DFT results

According to LAK, InGaAsSb (Cc) (remark: doubtful: it includes the strain energy of another functional's geometry) has a ΔH$_f$ of -0.4 eV atom⁻¹.
At the DD-r²SCANH level, GeBi$_4$Te$_7$ (P$\bar{3}$m1) shows a calculated lowest direct bandgap of 0.906 eV. In experiments on it, the band gap is 0.21 eV (powder, temperature dependence of resistivity in the intrinsic region).